Calculated properties

MnPtPdNi5 [P4/mmm, no. 123]
functional: PET-OMat-S (machine-learned potential)
bulk modulus: 182 GPa

BaIrRhO6 [P-31m, no. 162]
functional: HSE06
total magnetic moment per atom: 0.01 Bohr magnetons per atom

Cu3Sn2Sb [P4/mmm, no. 123]
functional: r2SCAN
volume per atom: 18.6 A^3/atom

Cd2BiPSe6 [Cmc2_1, no. 36]
functional: HSE06
calculated band gap: 1.46 eV

β-InSe, under +3.6% shear between [1-100] and [11-20]
functional: LDA
calculated minimum direct band gap: 0.264 eV
expt.: InSe (P63/mmc): band gap = 1.34 eV (as the energy of the lowest free exciton, at 17 K, by optical absorption, on a single crystal)

AuInS2 [P4_2/m, no. 84], ε_biax = -0.5% in the (001) plane
functional: CHGNet 0.3.0 (machine-learned potential)
volume per atom: 30.1 A^3/atom

LaCr2AlO6 [R3, no. 146]
functional: r2SCAN
remark: not the ground state
total magnetic moment per atom: 0.60 Bohr magnetons per atom

SrBi2SnO6 [R3, no. 146]
functional: LAK
CBM effective mass: 1.06 mₑ

AgBC4N4 [P-43m, no. 215], [001] axis strained uniaxially by +1.6%
functional: r2SCAN
calculated minimum direct band gap: 4.619 eV

C8H8OSe2 [P-1]
functional: r²SCAN+D3(BJ)
volume per atom: 10.8 A^3/atom

TiGe2 [Pnma], on the lattice of WGe2
functional: PBEsol
remark: doubtful: a control may not isolate what it is meant to, or may not be quite as described
DOS within ~0.4 eV of EF: 0.414 states/eV per atom

MoAu5 [Cmmm, no. 65]
functional: BEEF-vdW
remark: not the ground state
DOS within ~0.2 eV of EF: 0.609 states/eV per atom
electron spin polarization in an energy window around EF: 3.31 %
maximum atom-resolved spin moment: 2.288 μB

Hf4Zn2Ga5 [P2/m, no. 10]
functional: PBEsol
DOS within ~0.4 eV of EF: 0.426 states/eV per atom

Sn8Si7C [R3m, no. 160]
functional: BEEF-vdW
enthalpy of formation: 0.34 eV per atom

Mg3Mn3Se2Te4 [P3m1, no. 156]
functional: SevenNet-0 (machine-learned potential)
enthalpy of formation: -0.60 eV per atom

TiCo2Ge [P4/mmm]
functional: PBEsol+DMFT
max. long-lived d moment (PM state): 0.263 μB
largest instantaneous d-shell magnetic moment: 1.595 μB
quasiparticle mass enhancement 1/Z: 1.420

In3NP2 [P3m1, no. 156], ε_biax = +1.6% in the (0001) plane
functional: r2SCAN
a: 4.028 Å
lattice constant c: 9.686 Å
crystallographic density Dx: 5.129 g cm⁻³
mean distance to the closest neighbouring atom: 2.376 Å
minimum first-shell distance around In: 2.172 Å
maximum distance from In to its first-shell neighbors: 2.550 Å

ZrCo5 [Cmmm]
functional: MACE-MPA-0 (machine-learned potential)
wavenumber of the lowest-lying optical phonon at the Brillouin zone centre (negative if imaginary): 101.0 cm-1

LiP2VS6 [P2/c]
functional: LDA
remark: not the ground state
calculated band gap: 0.00 eV

CoPt2Ni3Si6 [P4mm, no. 99], [110] axis strained uniaxially by +0.5%
functional: LAK
DOS within ~0.4 eV of EF: 0.230 states/eV per atom

Ca6Sc2O [Fm-3m, no. 225]
functional: HSE06
DOS within ~0.2 eV of EF: 0.860 states/eV per atom

CsK2NiF6 [P-1, no. 2]
functional: PBE+U
enthalpy of formation: -2.62 eV per atom

Y4Cu2ZnGa [R-3m, no. 166]
functional: PBEsol
enthalpy of formation: -0.35 eV per atom

CoPt3Ni2Si3 [Imm2, no. 44]
functional: PBEsol
DOS within ~0.2 eV of EF: 0.695 states/eV per atom

CsNa2Mn2F7 [I4/mmm, no. 139]
functional: PBE+U
volume per atom: 15.9 A^3/atom

Cr2TiNbN4 [P2/m, no. 10], 120° magnetic spiral
functional: HSE06
total magnetic moment per atom: 0.00 Bohr magnetons per atom

KNa4Br5 [Immm, no. 71]
functional: LAK
remark: doubtful: it includes the strain energy of another functional's geometry
enthalpy of formation: -1.96 eV per atom

Au7Al [P-1]
functional: r2SCAN
DOS within ~0.2 eV of EF: 0.261 states/eV per atom

Hf4ZrAg5 [P4/mmm, no. 123]
functional: PET-OMat-S (machine-learned potential)
elastic tensor component C44: 55.80 GPa
polycrystalline Poisson's ratio ν (Hill average): 0.399

Ca2Pt2In [Immm, no. 71]
functional: PBEsol
DOS within ~0.2 eV of EF: 0.452 states/eV per atom
shear modulus (VRH average): 34.59 GPa
E_VRH: 91.26 GPa
polycrystalline Poisson's ratio ν (Hill average): 0.319
longitudinal wave velocity of the polycrystalline aggregate: 3.841 km/s
speed of sound (shear waves, polycrystal): 1.980 km/s

enargite-type Cu3PSe4
functional: r2SCAN
enthalpy of formation: -0.21 eV per atom

Cu3AsS3Se [Ama2, no. 40]
functional: r2SCAN
volume per atom: 18.9 A^3/atom